{"compound": "cubic La₂Rh₆P (lanthanum rhodium phosphide)", "space_group": "#225", "system": "(331) face", "method": "DFT (r2SCAN)", "WF [eV]": 3.6}
{"compound": "orthorhombic Sc₂HfS₄ (scandium hafnium sulfide)", "space_group": "#65", "method": "DFT (r2SCAN)", "shear modulus G [GPa]": 55, "Young's modulus [GPa]": 134}
{"compound": "BaInBi", "space_group": "P3m1", "system": "neutral In vacancy, In-rich", "method": "r2SCAN+rVV10", "defect formation energy [eV]": 0.3}
{"compound": "Cu2ZnSnS4", "space_group": "Pmn21", "expt.": "Cu2ZnSnS4 (ordered kesterite, I-4): bulk modulus = 74 GPa (300 K, high-pressure powder XRD)", "method": "r2SCAN+rVV10", "compression modulus [GPa]": 80}
{"compound": "tetragonal ordered Mg₀.₇₅Cd₀.₂₅S", "space_group": "#121", "method": "r2SCAN+rVV10", "compression modulus [GPa]": 61}
{"compound": "triclinic Zr₇N₈ (zirconium nitride)", "space_group": "#2", "system": "(2̄12) face", "method": "DFT (r2SCAN)", "WF [eV]": 2.3}
{"compound": "orthorhombic La₃Cu₂₈ZrO₄₈ (lanthanum copper zirconium oxide)", "space_group": "#42", "method": "r2SCAN+U", "ρ [g cm⁻³]": 6.58, "energy relative to the most stable decomposition products [meV/atom]": 104, "DOS at the Fermi level [per eV per atom]": 0.05}
{"compound": "monoclinic SnCdCu₂Se₃S", "space_group": "#8", "method": "hybrid DFT (HSE06)", "calculated bandgap energy [eV]": 0.7}